formula & symmetry & case & method & remark & result & experimental value \\
\hline
CaRh3O4 & Pm-3n & neutral O vacancy, 32-atom cell, from the pure elements & HSE & doubtful: it includes the strain energy of another functional's geometry & formation energy E$_{f}$ 3.72 eV & - \\
trigonal BaZnO$_{2}$ (barium zincate) & P3$_{1}$21 & - & MACE-MPA-0 (machine-learned potential) & - & average volume per atom 17.6 Å3/atom & volume = 16.84 Å³/atom (diffraction) \\